DFT results

We ran GGA-PBEsol on a (100)-oriented Zn2CdPbSe4 surface (I-4, no. 82) (12.2 Å thick) (remark: doubtful: the cells may differ in a second way, such as a distortion that only some of them made, so their differences needn't come from the stated change) and found that its VBM depth below vacuum is 5.22 eV.
When a (001)-oriented Sn3AsTe2 surface (C2/m, no. 12) (13.1 Å thick) is calculated with HSE, the density of states N(E) averaged over approximately EF ± 0.2 eV is 0.330 states/eV per atom.
When a (10-11)-oriented NiRh4 surface (R-3m, no. 166) (9.2 Å thick) is calculated with GGA-PBEsol, the vacuum work function is 4.93 eV.
When a neutral Au vacancy (next to 4 Ag and 8 Au) in Au3Ag (Cmmm) (32-atom cell, Au-rich) is calculated with r²SCAN, the ΔEf is 0.67 eV.
When a (110)-oriented RhMgSb surface (F-43m, no. 216) (8.7 Å thick) is calculated with PET-OMat-S (machine-learned potential), the surface energy is 0.88 J/m².
We ran r²SCAN on In3ZnPt4Mg4 (P-43m, no. 215) and found that its density of states N(E) averaged over approximately EF ± 0.4 eV is 0.402 states/eV per atom.
We ran r²SCAN+SOC on a (001)-oriented CuBaAs surface (P213, no. 198) (9.9 Å thick) (remark: doubtful: it includes the strain energy of another functional's geometry) and found that its surface energy is 0.64 J/m².
When Br substituting for Te (3-fold site) in hexagonal Sb2Te (P-3m1) (1 in 12) is calculated with r²SCAN+D3(BJ), the lattice parameter a is 4.318 Å, the lattice parameter c is 17.67 Å, the average distance from the impurity site to the 3 nearest atoms is 3.083 Å and the volume change per atom is -0.103 %.
When a (11-20)-oriented Sr2TeBr2 surface (P-3m1, no. 164) (7.1 Å thick) is calculated with HSE12, the EA is 1.88 eV.
As measured, Si (P63/mmc) has a band gap of 1.2 eV (4-layer polytype, optical transmission). When hexagonal diamond silicon is calculated with r²SCAN, the calculated largest eigenvalue gap in the neighborhood of the Fermi level is 0.615 eV and the calculated gap between the highest occupied and lowest unoccupied levels is 0.615 eV.
We ran MACE-MPA-0 (machine-learned potential) on Sn3TeSe3 (P21/m, no. 11) (remark: without LO-TO splitting) and found that its highest phonon wavenumber at q = 0 (without LO–TO splitting) is 170 1/cm.
We ran r²SCAN on the Si_Ga defect in SnGa2La2 (P4/mbm, no. 127) (1/12 substitution) and found that its lattice parameter a is 7.496 Å, its lattice parameter c is 4.684 Å, its mean shortest interatomic distance from the doping site is 2.484 Å and its volume change per atom is -0.372 %.
When the neutral Bi_Sc defect in BiWSc2O8 (Cmmm, no. 65) (24-atom simulation cell) is calculated with HSE, the density of states N(E) averaged over approximately EF ± 0.4 eV is 0.005 states/eV per atom.
We ran GGA-PBEsol on a (001)-oriented BiGaSr4 surface (C2/c, no. 15) (12.3 Å thick) and found that its EA is 2.56 eV.
We ran HSE on TiNbAu8 (P4/m) and found that its density of states N(E) averaged over approximately EF ± 0.4 eV is 0.271 states/eV per atom, its spin polarisation near the Fermi level is 29.24 % and its maximum local spin moment is 0.884 μB.
When a (100)-oriented Pt2CoW surface (I4/mmm, no. 139) (5.7 Å thick) is calculated with HSE, the vacuum work function is 5.23 eV.